Calculated properties

| crystal | symmetry | measured | method | remark | mean atomic volume [Å3/atom] |
|---|---|---|---|---|---|
| SnHf3O8 | Immm | - | MACE-MPA-0 (machine-learned potential) | - | 13 |
| Cd3MgS3Se | R3m, #160 | - | DFT (PBEsol) | - | 25 |
| Mn2Ta2O7 | Fd-3m, #227 | - | PW91+U | not the ground state | 13 |
| NiSe | Fm-3m, #225 | NiSe (P63/mmc): volume = 15.51 Å³/atom (diffraction) | DFT (PBEsol) | - | 15 |